{"formula": "B2 PdAl", "case": "under biaxial strain of -0.8% in the (001) plane", "xc": "DFT (PBEsol)", "average DOS within approximately ±0.2 eV of the Fermi level [states/eV per atom]": 0.315, "mean Fermi velocity ⟨vF⟩ [10⁵ m/s]": 10.45}
{"formula": "Rb₂TaBr₆", "sg": "Fm-3m", "case": "keeping the K₂TaBr₆ lattice", "xc": "DFT (PBEsol)", "average DOS within approximately ±0.2 eV of the Fermi level [states/eV per atom]": 0.875}
{"formula": "MgVBr₆", "sg": "R-3", "xc": "DFT (PBEsol)", "average DOS within approximately ±0.2 eV of the Fermi level [states/eV per atom]": 0.615, "spin polarisation near the Fermi level [%]": 99.99, "maximum local spin moment [Bohr magnetons]": 1.205}
{"formula": "Au₆InSb", "sg": "Pmm2", "case": "ε_[100] = +1.5%, uniaxial", "xc": "hybrid DFT (HSE06)", "remark": "doubtful: the k-mesh, or the interpolation on it, may be too coarse", "average DOS within approximately ±0.2 eV of the Fermi level [states/eV per atom]": 0.255}
{"formula": "Zr₃Ni₃Al₂Ga", "sg": "Amm2", "xc": "DFT (PBEsol)", "average DOS within approximately ±0.2 eV of the Fermi level [states/eV per atom]": 0.510}
{"formula": "Fe₂Pt₇", "sg": "P-31m", "case": "ε_[0001] = +1.5%, uniaxial", "xc": "BEEF-vdW", "average DOS within approximately ±0.2 eV of the Fermi level [states/eV per atom]": 0.893, "spin polarisation near the Fermi level [%]": -27.09, "maximum local spin moment [Bohr magnetons]": 3.109}
{"formula": "Y₂Co₅P₂", "sg": "P4/mmm", "case": "under biaxial strain of +3% in the (001) plane", "xc": "hybrid DFT (HSE06)", "average DOS within approximately ±0.2 eV of the Fermi level [states/eV per atom]": 0.210, "spin polarisation near the Fermi level [%]": 19.74, "maximum local spin moment [Bohr magnetons]": 1.931}
{"formula": "TaIrCo₄", "sg": "F-43m", "case": "under biaxial strain of +1.5% in the (001) plane", "xc": "HISS", "average DOS within approximately ±0.2 eV of the Fermi level [states/eV per atom]": 0.454, "spin polarisation near the Fermi level [%]": -33.27, "maximum local spin moment [Bohr magnetons]": 2.041}
{"formula": "1T-PtSe2", "sg": "P-3m1", "case": "+2.25% biaxial strain in the (0001) plane, other dimensions held", "xc": "r2SCAN+D3(BJ)", "average DOS within approximately ±0.2 eV of the Fermi level [states/eV per atom]": 0.150, "mean Fermi velocity ⟨vF⟩ [10⁵ m/s]": 3.390, "strain energy [meV/atom]": 15.05, "half-trace of the in-plane stress tensor (compression negative) [GPa]": 4.969}
{"formula": "CaAuZn₃", "sg": "I4mm", "xc": "DFT (r2SCAN)", "average DOS within approximately ±0.2 eV of the Fermi level [states/eV per atom]": 0.452}
{"formula": "HfAlGe", "sg": "Cmcm", "case": "under biaxial strain of +1.5% in the (001) plane", "xc": "LAK", "average DOS within approximately ±0.2 eV of the Fermi level [states/eV per atom]": 0.384, "strain energy [meV/atom]": 4.101, "half-trace of the in-plane stress tensor (compression negative) [GPa]": 2.446}
{"formula": "Cu₃SbS₄", "sg": "P-43m", "case": "keeping the Cu₃AsS₄ lattice", "xc": "hybrid DFT (HSE06)", "average DOS within approximately ±0.2 eV of the Fermi level [states/eV per atom]": 0.072}
{"formula": "V2InGe", "sg": "P4/mmm", "xc": "DFT (r2SCAN)", "average DOS within approximately ±0.2 eV of the Fermi level [states/eV per atom]": 0.709, "mean Fermi velocity ⟨vF⟩ [10⁵ m/s]": 3.861}
{"formula": "CoPtSi", "sg": "P6₃/mmc", "xc": "optB88-vdW", "average DOS within approximately ±0.2 eV of the Fermi level [states/eV per atom]": 0.571}
{"formula": "WTa₅Al₂", "sg": "P-4m2", "xc": "hybrid DFT (HSE06)", "average DOS within approximately ±0.2 eV of the Fermi level [states/eV per atom]": 1.105}
{"formula": "PtRu", "sg": "R-3m", "xc": "rSCAN", "average DOS within approximately ±0.2 eV of the Fermi level [states/eV per atom]": 1.372, "mean Fermi velocity ⟨vF⟩ [10⁵ m/s]": 4.476}
{"formula": "UCu₂Si₂", "sg": "P4/nmm", "case": "under biaxial strain of +1% in the (100) plane", "expt.": "unstrained UCu2Si2 (I4/mmm): ordered moment = 2 μB (for U, neutron powder diffraction)", "xc": "DFT (r2SCAN)", "average DOS within approximately ±0.2 eV of the Fermi level [states/eV per atom]": 0.679, "spin polarisation near the Fermi level [%]": 53.96, "maximum local spin moment [Bohr magnetons]": 2.324}
{"formula": "Zr₂ScN", "sg": "P6₃/mmc", "xc": "rMS-RPBEl", "average DOS within approximately ±0.2 eV of the Fermi level [states/eV per atom]": 0.988}
{"formula": "Fe5Al4Si", "sg": "P4/mmm", "xc": "DFT (r2SCAN)", "average DOS within approximately ±0.2 eV of the Fermi level [states/eV per atom]": 0.622, "spin polarisation near the Fermi level [%]": -56.70, "maximum local spin moment [Bohr magnetons]": 1.007}
{"formula": "Co5Pd4Ni", "sg": "P3m1", "xc": "DFT (r2SCAN)", "average DOS within approximately ±0.2 eV of the Fermi level [states/eV per atom]": 0.845, "spin polarisation near the Fermi level [%]": -68.58, "maximum local spin moment [Bohr magnetons]": 2.116}
{"formula": "Sc₂Rh₄PbAl", "sg": "P4/mmm", "xc": "DFT (PBEsol)", "average DOS within approximately ±0.2 eV of the Fermi level [states/eV per atom]": 0.301, "G_VRH [GPa]": 79.17, "VRH Young's modulus [GPa]": 205.6, "C11 [GPa]": 264.7, "C12 [GPa]": 115.2, "C13 [GPa]": 134.2}
{"formula": "IrCu₄Ag", "sg": "P3m1", "case": "ε_[11-20] = +3%, uniaxial", "xc": "WC", "remark": "doubtful: the average over energy may be far from the value at the Fermi level itself, and can even change the other way", "average DOS within approximately ±0.2 eV of the Fermi level [states/eV per atom]": 0.546}
{"formula": "InGeP", "sg": "P6₃mc", "xc": "DFT (LDA)", "average DOS within approximately ±0.2 eV of the Fermi level [states/eV per atom]": 0.422}
{"formula": "V₂MoS₆", "sg": "P-6m2", "xc": "rev-vdW-DF2", "average DOS within approximately ±0.2 eV of the Fermi level [states/eV per atom]": 0.422, "spin polarisation near the Fermi level [%]": -33.77, "maximum local spin moment [Bohr magnetons]": 0.664}